DFT results

Task: estimate the GW (G0W0 from r²SCAN) result for tetragonal strontium magnesium molybdenum oxide.
Answer: theoretical bandgap 4.0 eV
In the lab, it shows a band gap of 2.7 eV (powder, diffuse reflectance).